Simulation summary

According to DFT-PBEsol, SnSi6Ge7 in C2, #5 has a V/N of 22.1 Å^3/atom.

According to SevenNet-l3i5 (machine-learned potential), intermetallic Fe5Co4Pt2Ni3 in P4mm, #99 (+1.5% uniaxial strain parallel to [001]) (remark: doubtful: it relaxed to a cell whose proportions differ from the given one's by over 8%) has a ΔE vs. the undeformed cell of 0.478 meV per atom and a uniaxial stress (tension positive) of 0.921 GPa.

At the DFT-PBE level, ordered SrHf0.5Ti0.5O3 in Amm2, #38 (remark: doubtful) shows a hole conductivity effective mass (directional harmonic mean) of 1.484 m₀.

According to SevenNet-l3i5 (machine-learned potential), layered perovskite MoSr2O4 (-0.8% (100) biaxial strain) has a V/N of 14.9 Å^3/atom.

According to PET-OMAD-S (machine-learned potential), intermetallic PtAu in P4/mmm, #123 has a bulk modulus B of 218 GPa.

At the DFT-PBEsol level, BaCa2F6 in P-3m1 (P-3m1 order with 17% unlike pairs) shows an enthalpy of formation of -3.89 eV/atom.

At the DFT (LDA) level, the scandium zinc silicide Sc2ZnSi in P4/mmm, #123 (under 3 GPa pressure) shows a V/N of 16.4 Å^3/atom.

At the DFT-r2SCAN level, ordered AgCl0.25I0.75 in P3m1, #156 shows a hole conductivity effective mass (directional harmonic mean) of 0.735 m₀.

At the DFT-PBEsol level, HfWCSi in R3m (-0.8% biaxial strain in the (0001) plane) shows an electronic density of states near the Fermi level (within about 0.2 eV) of 0.488 states/eV per atom, a mean magnitude of the group velocity on the Fermi surface of 3.940 10⁵ m/s, a ΔE vs. the undeformed cell of 1.456 meV per atom and a mean in-plane stress (negative in compression) of -1.797 GPa.

At the DFT-PBE level, CdCsClI2 in Pmmm, #47 ((010) biaxial strain, ε_∥ = +1%, ε_⊥ = 0) (remark: doubtful) shows a hole conductivity effective mass (directional harmonic mean) of 0.656 m₀.

Experimentally, unstrained InTlS2 (layered, C2/c) has a smallest direct gap of 2.58 eV (10 K, absorption and reflection spectroscopy). At the LAK level, InTlS2-III (-1% (11-20) biaxial strain) shows a calculated smallest direct gap of 1.951 eV.

According to DFT (LDA), a sheet of Ge2PBr (-1% biaxial strain in its plane) has a calculated energy band gap of 1.06 eV.